Calculated properties

compound	symmetry	case	method	remark	result	experiment
calcium tin zinc selenide (CaSn2ZnSe4)	P4mm	at 2 GPa	MS2	-	average DOS within approximately ±0.2 eV of the Fermi level 0.206 states/eV per atom	-
manganosite (manganese(II) oxide)	-	-	DFT-PBEsol	not the ground state; without LO-TO splitting	highest phonon wavenumber at q = 0 (without LO–TO splitting) 355 cm⁻¹	highest zone-centre phonon 267 cm⁻¹ (295 K, infrared reflectivity)
Al5P2As3	R3m	-	PBE+D3	-	conduction-band effective mass 0.32 m0	-
V2Se3Te	-	isolated sheet, lattice fixed to that of Mo2Se3Te	DFT-PBE	-	largest single-site spin moment (m_max) 1.010 μB	-
zinc-blende boron phosphide	-	(001) in-plane biaxial strain of +3%, no out-of-plane cell relaxation	DFT-PBEsol	-	E_strain 25.71 meV/atom; mean biaxial stress (tension positive) 11.34 GPa	-
Re2S3Se	-	isolated sheet	DFT-PBEsol	doubtful	work function 4.65 eV	-
Zn2SSe	P3m1	-	DFT-r2SCAN	-	harmonic average of the effective mass of holes over crystal directions 0.434 m0	-
TeSe	P3221	biaxially strained by +1.6% in the (0001) plane	PBE+D3(BJ)	-	E_strain 1.546 meV/atom; mean biaxial stress (tension positive) 0.580 GPa	-
K2BiNbO6	Pmm2	-	revTPSS	doubtful	average DOS within approximately ±0.2 eV of the Fermi level 0.117 states/eV per atom	-
beta-quartz silica	-	biaxially strained by +2.4% in the (0001) plane	non-SCC DFTB (tight binding)	-	E_strain 6.423 meV/atom; mean biaxial stress (tension positive) 3.307 GPa	-
CoFeB	Ima2	-	MACE-MPA-0 (machine-learned potential)	without LO-TO splitting	highest phonon wavenumber at q = 0 (without LO–TO splitting) 510 cm⁻¹	-
RuIrCu6Al8	Cmmm	+1% uniaxial strain along [100]	DFT-PBE	-	average volume per atom 13.5 Å³ per atom	-
SiCN2H5BrCl2	Pmm2	at 2 GPa	DFT (LDA)	-	harmonic average of the effective mass of holes over crystal directions 0.157 m0	-
NaMnO2	P2/c	-	DFT-PBEsol	-	conduction-band effective mass 1.65 m0	-
Pr2MgSnO6	P4/mmm	at 10 GPa	DFT-PBEsol	-	ΔV/V -5.203 %	-
hafnium niobium nitride (HfNbN2)	P-6m2	-1% axial strain in the [11-20] direction	SevenNet-0 (machine-learned potential)	-	min. optical phonon freq. at Γ (imag. as negative) 115.0 cm⁻¹	-
SnSi7C8	P3m1	-	MACE-MPA-0 (machine-learned potential)	-	min. optical phonon freq. at Γ (imag. as negative) 71.12 cm⁻¹	-
ZrGeTe4	Cmc21	-3.6% uniaxial strain along [001]	r2SCAN+D3(BJ)	-	average volume per atom 29.4 Å³ per atom	unstrained ZrGeTe4 (Cmc21): volume 29.04 Å³/atom (150 K, diffraction)
Li2CdSnS4	Pmn21	-	DFT-PBEsol	-	distance from Li to its farthest first-shell neighbor 2.433 Å	-
Pd-Co-Ga-Al compound PdCoGaAl	P4mm	at 8 GPa	DFT-PBEsol	-	ΔV/V -3.957 %	-
iron gallium phosphide (Fe3GaP)	Pm-3m	-	DFT-PBEsol	doubtful	average DOS within approximately ±0.2 eV of the Fermi level 0.666 states/eV per atom	-
tantalum tungsten sulfide (Ta3WS8)	Imm2	biaxially strained by -2.4% in the (010) plane	PBE+D3(BJ)	-	cell length a 3.190 Å; b 23.63 Å; lattice parameter c 5.528 Å; ρ 7.838 g/cc; mean nearest-neighbour (NN) spacing 2.428 Å; minimum first-shell distance around S 2.409 Å	-
TbAs	Fm-3m	-2.25% biaxial strain in the (001) plane	DFT-PBE	doubtful: it includes the strain energy of another functional's geometry	E_strain 41.72 meV/atom	-
La-Cd compound LaCd3	Fm-3m	at 3 GPa	DFT (LDA)	-	average DOS within approximately ±0.2 eV of the Fermi level 0.394 states/eV per atom; mean Fermi speed 7.602 10⁵ m/s	-
CrGeTe3	R-3	on the lattice of CrSiTe3	rev-vdW-DF2	-	computed energy band gap 0.18 eV	unstrained CrGeTe3 (R-3): band gap 0.6 eV (indirect, approximate)
Ga-Al-Bi compound Ga3AlBi4	R3m	-	DFT-PBE	-	formation energy from the elements 0.02 eV/atom	-
Ti-Nb-Ru compound TiNb4Ru5	P4/mmm	shear strain of +3.6% between the [001] and [100] directions	DFT (LDA)	-	average DOS within approximately ±0.2 eV of the Fermi level 0.978 states/eV per atom; E_strain 3.966 meV/atom; shear component of the stress tensor 2.468 GPa	-
magnesium copper oxide (MgCu2O3)	-	isolated sheet	DFT (LDA)	-	mean nearest-neighbour (NN) spacing 1.908 Å; thickness t measured between outermost atomic centres 0.000 Å; cell length a 5.417 Å; b 16.27 Å; mean distance between the copper site and the 4 closest atoms 1.906 Å	-
Cr2GeO4F2	Pnma	-	CHGNet 0.3.0 (machine-learned potential)	not the ground state	bulk modulus K 80 GPa	-
scandium aluminum oxide (ScAl3O6)	R3	+1.2% axial strain in the [0001] direction	rigid-ion Morse (force field)	-	min. optical phonon freq. at Γ (imag. as negative) 230.7 cm⁻¹	-
Ru-Rh compound RuRh	R-3m	-	DFT-PBEsol	-	average DOS within approximately ±0.2 eV of the Fermi level 1.068 states/eV per atom; mean Fermi speed 5.501 10⁵ m/s; direction-averaged Drude plasma frequency 8.759 eV; ω_p (basal plane) 9.473 eV; c-axis unscreened plasma energy 7.118 eV; mean ρ_0 × λ over crystal directions 4.188 10⁻¹⁶ Ω m²	-
cobalt aluminide	R-3m	magnetic ordering: ferromagnetic	BLYP	-	average DOS within approximately ±0.4 eV of the Fermi level 0.882 states/eV per atom; spin polarisation near the Fermi level -42.47 %; largest single-site spin moment (m_max) 0.802 μB	-